Calculated properties

At the a hybrid's calculation of manganese's light (HSE06 ΔSCF on r2SCAN+U's structure, scaled to measurement) level, Ca2SnO4 in Pbam shows a Mn²⁺ photoluminescence (PL) energy of 1.758 eV. At the a hybrid's calculation of manganese's light (HSE06 ΔSCF on r2SCAN+U's structure, scaled to measurement) level, MgSbO2Cl in P21/m shows a Mn²⁺ photoluminescence (PL) energy of 1.875 eV. At the a hybrid's calculation of manganese's light (HSE06 ΔSCF on r2SCAN+U's structure, scaled to measurement) level, AgMgF3 in R-3c shows a Mn²⁺ photoluminescence (PL) energy of 2.072 eV. According to a hybrid's calculation of manganese's light (HSE06 ΔSCF on r2SCAN+U's structure, scaled to measurement), MgCdZn2Se4 in I-42m has a Mn²⁺ photoluminescence (PL) energy of 2.169 eV.